DFT results

SnSSe (P63mc), +1.5% biaxial strain in the (0001) plane
functional: PBE+D3(BJ)
remark: without LO-TO splitting
maximum zone-center phonon frequency (no LO-TO splitting): 307 cm-1

wurtzite GaP (P6₃mc), +1% uniaxial strain along [11-20], other dimensions held
functional: SevenNet-0+D3(BJ) (machine-learned potential)
remark: without LO-TO splitting
maximum zone-center phonon frequency (no LO-TO splitting): 325 cm-1
measured: unstrained GaP (zinc blende, F-43m): highest zone-centre phonon = 367 cm⁻¹ (Raman spectroscopy)

BaPbO₃ (Imma), +1% uniaxial strain along [100], other dimensions held
functional: PET-OMAD-S (machine-learned potential)
remark: without LO-TO splitting
maximum zone-center phonon frequency (no LO-TO splitting): 565 cm-1

SnGeO4 (Cmmm)
functional: GGA-PBE
remark: without LO-TO splitting
maximum zone-center phonon frequency (no LO-TO splitting): 728 cm-1

rock-salt InN (Fm-3m)
functional: GGA-PBEsol
remark: without LO-TO splitting
maximum zone-center phonon frequency (no LO-TO splitting): 277 cm-1
measured: InN (F-43m): highest zone-centre phonon = 457 cm⁻¹ (film, Raman scattering)

RuCuGa (I4mm)
functional: PET-OMAD-S (machine-learned potential)
remark: without LO-TO splitting
maximum zone-center phonon frequency (no LO-TO splitting): 231 cm-1

ordered Ge₀.₈₇₅Si₀.₁₂₅ (Pmm2), +1.5% biaxial strain in the (100) plane
functional: Tersoff (force field)
remark: without LO-TO splitting
maximum zone-center phonon frequency (no LO-TO splitting): 409 cm-1

SnSi₂O₆ (C222)
functional: GGA-PBE
remark: without LO-TO splitting
maximum zone-center phonon frequency (no LO-TO splitting): 1138 cm-1

AgAl (Pmmn), +2.4% biaxial strain in the (010) plane
functional: EAM (force field)
remark: doubtful: it relaxed to a cell whose proportions differ from the given one's by over 8%; without LO-TO splitting
maximum zone-center phonon frequency (no LO-TO splitting): 253 cm-1

YScN₂ (I4₁/amd)
functional: GGA-PBE
remark: without LO-TO splitting
maximum zone-center phonon frequency (no LO-TO splitting): 474 cm-1

SrPb2TeO6 (Fm-3m)
functional: SevenNet-l3i5 (machine-learned potential)
remark: without LO-TO splitting
maximum zone-center phonon frequency (no LO-TO splitting): 747 cm-1

Hf₂VWMn₄ (R3̄m)
functional: PET-OMat-S (machine-learned potential)
remark: without LO-TO splitting
maximum zone-center phonon frequency (no LO-TO splitting): 266 cm-1

AsGa₃N₄ (P3m1)
functional: GFN1-xTB (tight binding)
remark: without LO-TO splitting
maximum zone-center phonon frequency (no LO-TO splitting): 544 cm-1

ordered Ta₀.₅Nb₀.₅P (Imm2), -1.2% biaxial strain in the (010) plane
functional: GGA-PBE
remark: without LO-TO splitting
maximum zone-center phonon frequency (no LO-TO splitting): 398 cm-1

PtIrNi₂Si₄ (Pm)
functional: MACE-MPA-0 (machine-learned potential)
remark: without LO-TO splitting
maximum zone-center phonon frequency (no LO-TO splitting): 390 cm-1

AgBiS₂ (R3̄m)
functional: GGA-PBE
remark: without LO-TO splitting
maximum zone-center phonon frequency (no LO-TO splitting): 239 cm-1

Pt2GeSi (Pmc21)
functional: PET-OMat-S (machine-learned potential)
remark: without LO-TO splitting
maximum zone-center phonon frequency (no LO-TO splitting): 370 cm-1

Mg₂ZnO₃ (I4/mmm), +1.6% biaxial strain in the (001) plane
functional: GGA-PBEsol
remark: without LO-TO splitting
maximum zone-center phonon frequency (no LO-TO splitting): 563 cm-1

ordered In₀.₇₅Al₀.₂₅P₀.₇₅Sb₀.₂₅ (Amm2)
functional: PET-OMat-S (machine-learned potential)
remark: without LO-TO splitting
maximum zone-center phonon frequency (no LO-TO splitting): 280 cm-1

ThZn₄C₄ (I4/m)
functional: PET-OMat-S (machine-learned potential)
remark: without LO-TO splitting
maximum zone-center phonon frequency (no LO-TO splitting): 531 cm-1

LaRu₃As₂ (P6/mmm)
functional: MACE-MPA-0 (machine-learned potential)
remark: without LO-TO splitting
maximum zone-center phonon frequency (no LO-TO splitting): 259 cm-1

cubic LaAlO3 (Pm-3m)
functional: LDA
remark: without LO-TO splitting
maximum zone-center phonon frequency (no LO-TO splitting): 702 cm-1

SrFCl (P6₃/mmc)
functional: SevenNet-l3i5 (machine-learned potential)
remark: without LO-TO splitting
maximum zone-center phonon frequency (no LO-TO splitting): 288 cm-1

KLi₂AuO₂ (I4mm)
functional: GGA-PBE
remark: without LO-TO splitting
maximum zone-center phonon frequency (no LO-TO splitting): 579 cm-1

PbHgSeTe (P3m1)
functional: GGA-PBE
remark: without LO-TO splitting
maximum zone-center phonon frequency (no LO-TO splitting): 139 cm-1

Na₆CTe (P6̄m2)
functional: MACE-MPA-0 (machine-learned potential)
remark: without LO-TO splitting
maximum zone-center phonon frequency (no LO-TO splitting): 353 cm-1

SnZnPF (P4/mmm)
functional: GGA-PBEsol
remark: without LO-TO splitting
maximum zone-center phonon frequency (no LO-TO splitting): 369 cm-1

LaGeAlTiO6 (F-43m)
functional: MACE-MPA-0 (machine-learned potential)
remark: without LO-TO splitting
maximum zone-center phonon frequency (no LO-TO splitting): 798 cm-1

FeS2 (Pnnm), on the lattice of FeSe2
functional: GGA-PBEsol
remark: without LO-TO splitting
maximum zone-center phonon frequency (no LO-TO splitting): 354 cm-1
measured: unstrained FeS2 (pyrite, cubic, Pa-3): highest zone-centre phonon = 430 cm⁻¹ (single crystal, 300 K, micro-Raman)

L10 FePd, at 10 GPa
functional: MEAM (force field)
remark: without LO-TO splitting
maximum zone-center phonon frequency (no LO-TO splitting): 193 cm-1

Ru2Co3Ni3 (P4mm)
functional: SevenNet-0 (machine-learned potential)
remark: without LO-TO splitting
maximum zone-center phonon frequency (no LO-TO splitting): 249 cm-1

Au₅HCl₄ (I4/mmm)
functional: r²SCAN+D3(BJ)
remark: without LO-TO splitting
maximum zone-center phonon frequency (no LO-TO splitting): 226 cm-1